Computed values

Q: What does PBE give for SiGe3O8 (P3m1)?
A: The V/N is 20.7 Å³ per atom.

Q: What does r2SCAN give for FeKSe2 (C2/c, monoclinic) ((001)-plane biaxial strain: -1%)?
A: The V/N is 27.7 Å³ per atom.

Q: What does PBE give for CoNiAl2 (P4/mmm) (-3.6% biaxial strain in the (110) plane)?
A: The V/N is 11.8 Å³ per atom.

Q: What does PBE give for Ge3VY (Cmmm, orthorhombic)?
A: The V/N is 19.9 Å³ per atom.

Task: estimate the PBE result for ordered Hf0.5Zr0.5C (P4/mmm, tetragonal).
Answer: V/N 12.8 Å³ per atom

Task: estimate the PET-MAD-S 1.6 (machine-learned potential) result for GaIn5N6 (P3m1) (-1.5% biaxial strain in the (11-20) plane).
Answer: V/N 14.6 Å³ per atom

Q: What does GFN1-xTB (tight binding) give for Mo2S7SeW2 (Pm, monoclinic) ((001)-plane biaxial strain: -0.8%) (remark: doubtful: it relaxed to a cell whose proportions differ from the given one's by over 8%)?
A: The V/N is 17.3 Å³ per atom.

Task: estimate the EAM (force field) result for Ag2AlCo (P3m1, trigonal) (under 2.5 GPa).
Answer: V/N 15.2 Å³ per atom

Q: What does LDA give for ClNi2P (P-4m2, tetragonal)?
A: The V/N is 14.5 Å³ per atom.

Q: What does PET-OMAD-S (machine-learned potential) give for ordered InBr0.5I0.5 (Cm, monoclinic) ((001)-plane biaxial strain: +1%)?
A: The V/N is 32.9 Å³ per atom.

Task: estimate the Tersoff (force field) result for 3C-silicon carbide.
Answer: V/N 9.8 Å³ per atom
Experimentally, it has a volume of 10.35 Å³/atom (diffraction).

Task: estimate the r²SCAN+D3(BJ) result for CuGaI4 (P2/m, monoclinic) (under 6 GPa).
Answer: V/N 26.4 Å³ per atom
As measured, CuGaI4 (I-4) at ambient pressure has a volume of 35.91 Å³/atom (diffraction).

Task: estimate the r²SCAN+rVV10 result for AlB2N3 (C2/m, monoclinic) (under 0.5 GPa).
Answer: V/N 10.1 Å³ per atom

Task: estimate the PET-OMAD-S (machine-learned potential) result for AgAuSe (Fddd, orthorhombic).
Answer: V/N 21.9 Å³ per atom

Task: estimate the PBE+D3(BJ) result for ScVAs3I3 (Pm) (-2.4% biaxial strain in the (001) plane).
Answer: V/N 26.9 Å³ per atom

Q: What does PBEsol give for Mn2Pt2SnSb (R3m)?
A: The V/N is 19.1 Å³ per atom.

Task: estimate the PBE result for ordered Sn0.125Ge0.125Si0.75 (P-42m, tetragonal).
Answer: V/N 22.5 Å³ per atom

Task: estimate the r2SCAN result for TaC (tantalum carbide) (P6_3/mmc, hexagonal).
Answer: V/N 13.0 Å³ per atom
Experimentally, TaC (Fm-3m) has a volume of 11.04 Å³/atom (diffraction).

Q: What does PBE+D3(BJ) give for As3BiSe2Te4 (R3m, rhombohedral)?
A: The V/N is 26.7 Å³ per atom.

Q: What does PBE give for Al2GaInO6 (R3, rhombohedral) (+0.8% [0001] uniaxial strain)?
A: The V/N is 10.2 Å³ per atom.

Q: What does PBE give for Mg3CdO4 (Pm-3m) (-1.5% biaxial strain in the (111) plane)?
A: The V/N is 10.7 Å³ per atom.

Q: What does rev-vdW-DF2 give for PbSeO3 (P21/m) (+1% uniaxial strain along [100])?
A: The V/N is 16.0 Å³ per atom.
In experiments on unstrained PbSeO3 (P21/m), the volume is 16.00 Å³/atom (diffraction).

Task: estimate the PBE+D3 result for Al4As2PSb (P-42m, tetragonal).
Answer: V/N 24.1 Å³ per atom

Task: estimate the AM05 result for F2N2PbSi (Cmmm, orthorhombic) (under 7.5 GPa).
Answer: V/N 11.3 Å³ per atom

Task: estimate the PBEsol result for hcp magnesium (+2.25% [11-20] uniaxial strain).
Answer: V/N 22.5 Å³ per atom
Experiment gives unstrained Mg (P63/mmc) a volume of 23.79 Å³/atom (diffraction).

Task: estimate the PET-OMat-S (machine-learned potential) result for Al9Ta2Ti (Fmmm, orthorhombic) ((001)-plane biaxial strain: +1.5%).
Answer: V/N 16.3 Å³ per atom

Q: What does vdW-DF-cx give for CaO6Sn2Sr (P4/mmm, tetragonal)?
A: The V/N is 13.6 Å³ per atom.

Q: What does PBE give for Ge2Mn6ScSn4 (P6/mmm, hexagonal)?
A: The V/N is 16.2 Å³ per atom.

Q: What does MACE-MPA-0 (machine-learned potential) give for ZnSO4 (zinc sulphate) (I-4, tetragonal)?
A: The V/N is 16.2 Å³ per atom.
Experiment gives ZnSO4 (Pnma) a volume of 11.48 Å³/atom (diffraction).

Q: What does PBE give for C5NbTa2Ti2 (R3m, rhombohedral) ((10-10)-plane biaxial strain: -0.5%)?
A: The V/N is 10.8 Å³ per atom.

Q: What does PBE give for CuTi (C2/m, monoclinic)?
A: The V/N is 15.1 Å³ per atom.
Experimentally, CuTi (P4/mmm) has a volume of 14.08 Å³/atom (diffraction).

Task: estimate the LDA result for SnO2 (tin dioxide) (R32, rhombohedral).
Answer: V/N 24.8 Å³ per atom
Measurements on SnO2 (P42/mnm) find a volume of 11.91 Å³/atom (diffraction).